Simulation summary

According to DFT (PBEsol), Ti3SnO8 (P2) (+1.5% uniaxial strain along [100]) has a V/N of 10.7 Å3/atom.
According to DFT (PBEsol), neptunium(III) bromide (No. 176) has a V/N of 28.6 Å3/atom. In experiments on NpBr3 (P63/m), the volume is 29.73 Å³/atom (diffraction).